OsNi2Si [Fm-3m] | LDA | electronic DOS in a window of about ±0.2 eV centered on the Fermi energy: 1.058 states/eV per atom | mean magnitude of the group velocity on the Fermi surface: 2.059 10⁵ m/s
InGaN2 [Cm], -1.5% uniaxial strain along [010] | GGA-PBE | theoretical direct gap Eg,dir: 0.304 eV [observed: In0.5Ga0.5N (alloy, wurtzite, P63mc): band gap 1.75 eV (film, 295 K, optical absorption)]
PdCo2 [C2/m, no. 12] | GGA-PBE | D_calc: 9.890 g cm⁻³ | mean NN distance: 2.534 Å | length of lattice vector a: 11.22 Å | b: 2.627 Å | lattice parameter c: 5.240 Å | cell angle beta (conventional cell): 102.8 deg
YSc2In3N6 [C2/m, no. 12], (010) biaxial strain, ε = +1% | PW91 | theoretical direct gap Eg,dir: 1.997 eV
hexagonal close-packed Ag, (0001) biaxial strain, ε = +1.5% | EAM (force field) (remark: without LO-TO splitting) | highest phonon wavenumber at q = 0 (without LO–TO splitting): 172 1/cm
In [R-3m, no. 166] | GGA-PBEsol | V/N: 26 A^3/atom [observed: In (I4/mmm): volume 25.49 Å³/atom (diffraction)]
SbB5N6 [Cm, no. 8] | LAK | electron effective mass: 0.94 m0
Cs2Al2Br3Cl3 [Fmm2], on the lattice of Cs2Tl2Br3Cl3 | HSE06@PBE (remark: doubtful: a control may not isolate what it is meant to, or may not be quite as described) | theoretical band-gap energy: 2.8 eV
NbW3Se8 [Pmm2, no. 25], uniaxial ε_[100] = -3%, ε⊥ = 0 | r2SCAN+D3(BJ) | electronic DOS in a window of about ±0.4 eV centered on the Fermi energy: 0.251 states/eV per atom | energy difference ΔE with respect to the unstrained lattice: 12.46 meV/atom | uniaxial stress (tension positive): -6.534 GPa
SnGeC14 [P-4m2] | GGA-PBE (remark: without LO-TO splitting) | highest phonon wavenumber at q = 0 (without LO–TO splitting): 1186 1/cm
WMo3Se2Te6 [Pm, no. 6], (001) biaxial strain, ε = -0.5% | rev-vdW-DF2 | longest Se–neighbour distance in the first coordination sphere: 2.559 Å | strain perpendicular to the (001) plane: 0.242 %
Ag2VNbO6 [R3, no. 146] | optB88-vdW (remark: doubtful: it includes the strain energy of another functional's geometry) | ΔEf: -2.0 eV per atom
NiCo2Ge [Fm-3m] | RPBE | V/N: 12 A^3/atom
B8N7P [Fmm2, no. 42] | vdW-DF-cx (remark: doubtful: it includes the strain energy of another functional's geometry) | ΔEf: -1.1 eV per atom
RbYOTe [Pmm2] | MACE-MPA-0 (machine-learned potential) | compression modulus: 26 GPa
WAs2 [I4/mmm, no. 139] | GGA-PBEsol | electronic DOS in a window of about ±0.2 eV centered on the Fermi energy: 0.641 states/eV per atom | mean magnitude of the group velocity on the Fermi surface: 5.755 10⁵ m/s
V3C2F [P-4m2, no. 115] | GGA-PBE | electronic DOS in a window of about ±0.2 eV centered on the Fermi energy: 0.838 states/eV per atom | spin polarization near the Fermi level: 18.53 % | maximum spin magnetic moment on a single atom: 0.654 μB
SiGe [P63/mmc, no. 194] | LDA | theoretical band-gap energy: 0.0 eV [observed: Si0.5Ge0.5 (alloy, amorphous): optical gap 1.43 eV (film, hydrogenated a-Si,Ge:H, about 50 at.% Ge, magnetron sputtered, Tauc plot)]
CaCl2-type VO2 [Pnnm, no. 58] | LAK | electronic DOS in a window of about ±0.4 eV centered on the Fermi energy: 0.428 states/eV per atom | spin polarization near the Fermi level: 99.75 % | maximum spin magnetic moment on a single atom: 1.122 μB
HfTiSi3Ge [Cm, no. 8] | r²SCAN | electronic DOS in a window of about ±0.4 eV centered on the Fermi energy: 0.276 states/eV per atom
CoNi3 [Cmmm, no. 65] | MACE-MPA-0 (machine-learned potential) (remark: without LO-TO splitting) | highest phonon wavenumber at q = 0 (without LO–TO splitting): 283 1/cm
HfTaNb4N6 [P3m1, no. 156] | MACE-MPA-0 (machine-learned potential) | V/N: 11 A^3/atom
Sr3SiS [P3m1, no. 156] | PET-OMAD-S (machine-learned potential) | V/N: 33 A^3/atom
Zr3O [P6322, no. 182], biaxially strained by +1.5% in the (10-10) plane, cell otherwise fixed | GGA-PBEsol | mean NN distance: 2.265 Å | minimum first-shell coordination distance d_min of Zr: 2.264 Å | longest Zr–neighbour distance in the first coordination sphere: 2.282 Å